How well do first-principles methods describe C3H7N3O5 (C2/c)?

Volume: calculated: r2SCAN+rVV10 8.41 Å³/atom | expt.: 8.88 Å³/atom (100 K, diffraction)